Calculated properties

PBEsol run on AuAgRb2Te2 [P-6m2] finished: E_form = -0.62 eV per atom
LDA run on Sc2SiO5 [Cmc21] (remark: doubtful: it includes the strain energy of another functional's geometry) finished: E_form = -3.60 eV per atom
MS2 run on Cu2PtHf [P4/mmm] (remark: doubtful: it includes the strain energy of another functional's geometry) finished: E_form = -0.31 eV per atom
MS-PBEl run on Cd4Mg3S5Se2 [R3m] (remark: doubtful: it includes the strain energy of another functional's geometry) finished: E_form = -0.93 eV per atom
r2SCAN+SOC run on PtNb2Ta2 [Cm] finished: E_form = -0.30 eV per atom
r²SCAN run on FeInCu2Se4 [I-42m] finished: E_form = -0.43 eV per atom
rev-vdW-DF2 run on ordered Nb2Te0.5S0.5 [Imma] (remark: doubtful: it includes the strain energy of another functional's geometry) finished: E_form = -0.52 eV per atom
SCAN run on CrB-type nickel monoboride finished: E_form = -0.25 eV per atom; vs observed: formation enthalpy -46 kJ/mol (quoted from thermochemical reference data)